WMoSi4 (P2), +1% biaxial strain in the (100) plane
functional: PBE0
remark: doubtful: the step to a band edge, which was taken from another method's bands, may not hold here
calculated smallest direct gap: 1.723 eV

hexagonal chromium disilicide
functional: PW91
shear modulus (Hill average): 152.8 GPa
Young's modulus (Hill average): 363.4 GPa
elastic constant C11: 393.3 GPa
elastic constant C12: 68.37 GPa
elastic constant C13: 107.6 GPa
experimental value: shear modulus 153.3 GPa (single crystal), Young's modulus 354.6 GPa (single crystal), C11 372.2 GPa (single crystal), C12 45.3 GPa (single crystal), C13 82.6 GPa (single crystal)

ordered In₀.₂₅Ga₀.₇₅Sb (R3m)
functional: PET-OMat-S (machine-learned potential)
elastic constant C44: 21.24 GPa

RbSnClI2 (P4/mmm), at 4 GPa
functional: DFT (PBE)
volume: 37.3 Å³/atom

Ir₂CoHfSi₄ (Pm), biaxially strained by +1.5% in the (001) plane
functional: DFT (PBE)
density of states within about 0.2 eV of the Fermi level: 0.351 states/eV per atom

1T-TaSe2 (P-3m1)
functional: DFT-LDA
remark: without LO-TO splitting
top optical phonon: 269 cm-1

ordered SnSe₀.₂₅S₀.₇₅ (Pm3̄m)
functional: DFT (PBEsol)
remark: without LO-TO splitting
top optical phonon: 107 cm-1

PbSi3 (P-3m1), on the lattice of SnSi3
functional: r2SCAN meta-GGA
density of states within about 0.2 eV of the Fermi level: 0.137 states/eV per atom

Mo₂Ti₂CN (Imm2), biaxially strained by +0.8% in the (100) plane
functional: PET-OMat-S (machine-learned potential)
volume: 12.8 Å³/atom

CrVO4-type PVO₄, biaxially strained by -2.25% in the (001) plane
functional: r2SCAN meta-GGA
longest distance from O to its first shell of neighbours: 1.551 Å
strain normal to the (001) plane: 2.049 %

TaP (tantalum phosphide) (P6̄m2), same cell size and shape as MoP
functional: DFT (PBE)
density of states within about 0.2 eV of the Fermi level: 0.154 states/eV per atom
mean Fermi velocity: 4.518 10⁵ m/s

Ti₂Sr₂Sb₂OF₂ (I4/mmm), same cell size and shape as Sr₂Ti₂As₂OF₂
functional: BLYP
density of states within about 0.2 eV of the Fermi level: 0.431 states/eV per atom

Mn3Fe3Sn2N2 (P-4m2)
functional: r2SCAN meta-GGA
remark: doubtful: it includes the strain energy of another functional's geometry
energy of formation: -0.06 eV/atom

ordered AlP₀.₅As₀.₅ (P3m1)
functional: DFT (PBEsol)
remark: without LO-TO splitting
top optical phonon: 412 cm-1

Ga5AlAs6 (P3m1), +1.2% biaxial strain in the (0001) plane
functional: PW91
mean electron mass: 0.03 m_e

MgCl₂ (magnesium dichloride) (P4₂/mnm)
functional: HSE06@PBE
calculated band gap: 6.13 eV
experimental value: MgCl2 (R-3m): band gap 9.2 eV